First-principles data

According to PBEsol, GaInS6Sc2 in R3, #146 (remark: doubtful: it includes the strain energy of another functional's geometry) has an E_f of -1.23 eV per atom.

According to PBEsol, AgAuIn2Pd2 in P3m1, #156 has an E_f of -0.32 eV per atom.

At the LDA level, BaMn2Sb2 in I4/mmm, #139 (on the lattice of BaMn2As2) shows a magnetic moment of 0.00 μ_B/atom.

At the PBE level, hcp tantalum metal (remark: doubtful: it includes the strain energy of another functional's geometry) shows an energy relative to the body-centred cubic (bcc) structure of 273.5 meV per atom.

At the PBE+D3(BJ) level, BiFIn2 in P4/nmm, #129 (-0.8% biaxial strain in the (001) plane) shows an a-axis length of 4.040 Å, a density of 7.543 g/cm3, an average nearest-neighbor distance of 2.797 Å, a minimum first-shell distance around F of 2.468 Å and a longest F bond length in the first coordination shell of 2.468 Å.

According to PBE, Al2GaIn2P5 in Cm, #8 (-2% biaxial strain in the (010) plane) has an a-axis length of 13.04 Å, a b lattice parameter of 4.069 Å, a cell parameter along the c axis of 9.645 Å, a density of 3.785 g/cm3, an average nearest-neighbor distance of 2.393 Å and a minimum first-shell distance around P of 2.348 Å.

When unstrained MgTi2O5 (Cmcm) is measured, the volume is 11.37 Å³/atom (diffraction). According to rigid-ion Morse (force field), karrooite (MgTi2O5) in Cmcm (+3% biaxial strain in the (001) plane) has an average volume per atom of 12.1 Å^3/atom.

According to PBE0, MgO7Si2Sn in C2, #5 (on the lattice of CdSnSi2O7) has a theoretical band gap of 5.27 eV.